We ran rSCAN on fluorite-type PtSn2 in Fm-3m and found that its cell volume per atom is 22.7 Å³/atom. Experiment gives it a volume of 22.25 Å³/atom (diffraction).